Computed values

[DFT-PBEsol] La₄In₂O [I4/mmm]: compression modulus = 57 GPa
[DFT-r2SCAN] Y₂Fe₂In [Cmmm], +1.6% biaxial strain in the (010) plane: volume = 21.0 Å³ per atom
[r2SCAN+D3(BJ)-ATM] C₁₈H₈N₄O₂ [C2/m], -1% uniaxial strain along [100]: volume = 9.7 Å³ per atom [experiment: unstrained C18H8N4O2 (C2/m): volume = 10.04 Å³/atom (296 K, diffraction)]
[DFT-PBEsol] L12 YTl₃, on the lattice of UTl3: calculated bandgap energy = 0.00 eV [experiment: unstrained YTl3 (L1_2, Pm-3m): band gap = 0 eV (a metal, no gap)]